When L10 TaIr is calculated with rSCAN, the calculated energy gap is 0.00 eV.
When ZnAlAsO (Pca21) is calculated with GW (G0W0@r2SCAN), the calculated energy gap is 1.62 eV.
We ran HSE06 on TiGeO4 (I-4m2) and found that its calculated energy gap is 4.13 eV.
We ran r2SCAN on V2CuAl (P4/mmm) and found that its calculated energy gap is 0.00 eV.
We ran HSE06 on CaYIr2 (P4/mmm) and found that its calculated energy gap is 0.00 eV.
When HfTa2Ti3N6 (P-6m2) is calculated with r2SCAN, the calculated energy gap is 0.00 eV.
We ran MN15 on beta-beryllia (-1% uniaxial deformation along [110]) and found that its calculated energy gap is 10.73 eV. Experiment gives unstrained BeO (P63mc) a band gap of 10.6 eV.
When Ta2Se3 (P21/m) (+2.4% biaxial strain in the (100) plane) is calculated with HSE12s+SOC, the calculated energy gap is 0.00 eV.
We ran HSE06 on La2NiZn (Fm-3m) and found that its calculated energy gap is 0.00 eV.
When α-SnS (Pnma) (+2.4% biaxial strain in the (010) plane) is calculated with HSE06, the calculated energy gap is 1.45 eV. When unstrained SnS (orthorhombic, Pnma) is measured, the band gap is 1.09 eV (300 K).
We ran HSE06 on K2CdSnS4 (I-42m) (+1% (110) biaxial strain) and found that its calculated energy gap is 3.14 eV. Experimentally, unstrained K2CdSnS4 (monoclinic) has a band gap of 2.2 eV.
We ran HSE06 on tetragonal BaO2 (I4/mmm) (-4.5% biaxial strain in the (110) plane, other dimensions held) and found that its calculated energy gap is 3.72 eV.
We ran HISS on Ti3Au (I4/mmm) and found that its calculated energy gap is 0.00 eV. In the lab, Ti3Au (A15, Pm-3n) shows a band gap of 0 eV (a metal, no gap).
When Zr2AgAuZn2 (P-6m2) (under an applied pressure of 2.5 GPa) is calculated with PBEsol, the calculated energy gap is 0.00 eV.
When Mo4C3 (Cmmm) is calculated with PBEsol, the calculated energy gap is 0.00 eV.
We ran RS-DDH on LiAlSiO4 (I-4) and found that its calculated energy gap is 9.21 eV.
We ran PBE0-1/3 on In5P3AsSb (Cm) (+2.25% biaxial strain in the (001) plane) and found that its calculated energy gap is 1.47 eV.
When Mo3Ir (Pm-3n) is calculated with HSE06, the calculated energy gap is 0.00 eV. In the lab, it shows a band gap of 0 eV (a metal, no gap).
When HPbSeBr (C2/m) is calculated with LDA, the calculated energy gap is 1.51 eV.
When In2AlGaS4 (P1) (with the lattice vectors of In2AlGaSe4) is calculated with PBEsol, the calculated energy gap is 1.27 eV.
When Mg2VI6 (P-31m) is calculated with HSE06+D3, the calculated energy gap is 3.89 eV.
When CsBe4P3 (P4/mmm) is calculated with HISS, the calculated energy gap is 1.72 eV.
When TlGa3Al2P6 (P3m1) is calculated with DD-r2SCANH, the calculated energy gap is 1.40 eV.
When LiLuNiSn (F-43m) (+2% (001) biaxial strain) is calculated with HSE06, the calculated energy gap is 0.42 eV.